Calculated properties

DFT-PBEsol predicts that hexagonal RbLiSe in P$\bar{6}$m2, #187 has a computed lowest direct bandgap of 2.080 eV.

SCAN0 predicts that monoclinic HgTl$_{2}$PbBr$_{4}$ in C2/m, #12 ((010) plane strained biaxially by -2.25%, remaining dimensions unchanged) has a computed lowest direct bandgap of 3.639 eV.

DFT-r2SCAN gives rhombohedral ordered Mg$_{0.4}$Cd$_{0.6}$Te in R3m, #160 a computed lowest direct bandgap of 1.659 eV. Experimentally, Mg0.4Cd0.6Te (alloy, F-43m) has a band gap of 2.35 eV (film, 5 K).

DFT-PBEsol gives Mg4SSe3 in Pm-3m (at 9 GPa) a computed lowest direct bandgap of 2.065 eV.

DFT-HSE06 gives RbLi₂SeCl in I4mm, no. 107 (cell parameters taken from CsLi₂SeCl) a computed lowest direct bandgap of 3.802 eV.

HSE06+D3 gives monoclinic chlorofluoromethane in P2$_{1}$, #4 (P = 4 GPa) a computed lowest direct bandgap of 8.159 eV.

HSE12s gives trigonal germanium monosulfide in P3m1, #156 a computed lowest direct bandgap of 2.438 eV. In the lab, GeS (Pnma) shows a smallest direct gap of 1.6 eV (single crystal, room-temperature absorption).

DFT (LDA) predicts that tetragonal ordered Sn$_{0.5}$Si$_{0.5}$O$_{2}$ in I$\bar{4}$, #82 (under uniaxial strain of -2.4% in the [100] direction) has a computed lowest direct bandgap of 3.461 eV.

DD-r2SCANH gives tetragonal MgZnGeS$_{4}$ in I$\bar{4}$, #82 (+2.4% uniaxial deformation along [110], cell otherwise fixed) a computed lowest direct bandgap of 4.037 eV.

DD-RSH-CAM predicts that MgHgS2 in R-3m (+1% biaxial strain in the (0001) plane) has a computed lowest direct bandgap of 3.546 eV.

M06-SX predicts that orthorhombic cadmium diarsenide in Pna2$_{1}$, #33 has a computed lowest direct bandgap of 1.750 eV.

DFT-HSE06 gives tetragonal TiSi$_{3}$O$_{8}$ in P$\bar{4}$, #81 (constrained to the GeSi$_{3}$O$_{8}$ lattice) a computed lowest direct bandgap of 6.592 eV.

mBJ gives orthorhombic BaO$_{3}$ in Aea2, #41 a computed lowest direct bandgap of 4.911 eV.

r2SCAN+D3(BJ)-ATM predicts that orthorhombic Rb$_{3}$CuI$_{2}$ in Immm, #71 has a computed lowest direct bandgap of 2.641 eV.

HISS+SOC predicts that cubic inverse perovskite Sr$_{3}$GeO (constrained to the Sr$_{3}$SnO lattice) has a computed lowest direct bandgap of 0.450 eV.

mBJ predicts that trigonal NaCu$_{3}$Se$_{2}$ in P$\bar{3}$m1, #164 has a computed lowest direct bandgap of 1.849 eV.

DFT-r2SCAN predicts that KNa2P in Pmmn has a computed lowest direct bandgap of 0.717 eV.

DFT-HSE06 gives wurtzite zinc selenide in P6$_{3}$mc, #186 (+5.4% shear, axes [11$\bar{2}$0] and [1$\bar{1}$00]) a computed lowest direct bandgap of 2.334 eV. As measured, unstrained ZnSe (wurtzite, P63mc) has a band gap of 2.8 eV (300 K, direct).

DFT-r2SCAN predicts that monoclinic Rb$_{2}$NaRhI$_{4}$Br$_{2}$ in C2/m, #12 (P = 4 GPa) has a computed lowest direct bandgap of 1.422 eV.

DSH gives BaZrN2 in I-42d a computed lowest direct bandgap of 3.362 eV. Measurements on BaZrN2 (P4/nmm) find a smallest direct gap of 1.99 eV (298 K, diffuse reflectance).

Hartree-Fock gives monoclinic strontium metatantalate in C2/m, #12 (+1.2% shear, axes [100] and [010]) a computed lowest direct bandgap of 14.53 eV. Measurements on unstrained SrTa2O6 (orthorhombic, Pnma) find a band gap of 4.4 eV.

RS-DDH gives rhombohedral BeZn$_{3}$S$_{3}$Se in R3m, #160 a computed lowest direct bandgap of 3.221 eV.

GFN1-xTB (tight binding) gives orthorhombic ordered Ge$_{0.75}$Si$_{0.25}$ in Pmma, #51 a computed lowest direct bandgap of 0.177 eV.

DFT (LDA) predicts that tetragonal cesium azide in P4/mmm, #123 has a computed lowest direct bandgap of 3.835 eV.

revPBE0 gives trigonal magnesium oxide in P3m1, #156 (+1.2% shear, axes [1$\bar{1}$00] and [11$\bar{2}$0]) a computed lowest direct bandgap of 6.034 eV. In the lab, unstrained MgO (Fm-3m) shows a band gap of 7.8 eV.

DFT-PBEsol predicts that tetragonal Pb$_{4}$GeS$_{3}$Se$_{2}$ in I4mm, #107 has a computed lowest direct bandgap of 0.284 eV.

DD-r2SCANH gives orthorhombic ordered Hf$_{0.5}$Zr$_{0.5}$O$_{2}$ in Pmn2$_{1}$, #31 a computed lowest direct bandgap of 5.174 eV.

DFT-PBEsol gives BaBi2ZrO6 in R-3 a computed lowest direct bandgap of 2.658 eV.

DFT-r2SCAN predicts that trigonal RbPtO$_{6}$Cl in P312, #149 (under uniaxial strain of +0.5% in the [0001] direction) has a computed lowest direct bandgap of 2.274 eV.

OFR2 predicts that monoclinic ordered SnS$_{0.5}$Se$_{1.5}$ in C2/m, #12 has a computed lowest direct bandgap of 0.756 eV.

DFT-HSE06 gives orthorhombic B$_{4}$PAsSb$_{2}$ in Amm2, #38 a computed lowest direct bandgap of 1.351 eV.

HSEsol gives rhombohedral ordered Sc$_{0.6}$Ga$_{0.2}$Al$_{0.2}$N in R3m, #160 (under uniaxial strain of -3% in the [0001] direction) a computed lowest direct bandgap of 3.707 eV.